DFT results

At the HSE level, KLiTe [Pnma] shows a mean atomic volume of 29.0 Å³ per atom. Measurements on KLiTe (P4/nmm) find a volume of 30.12 Å³/atom (diffraction).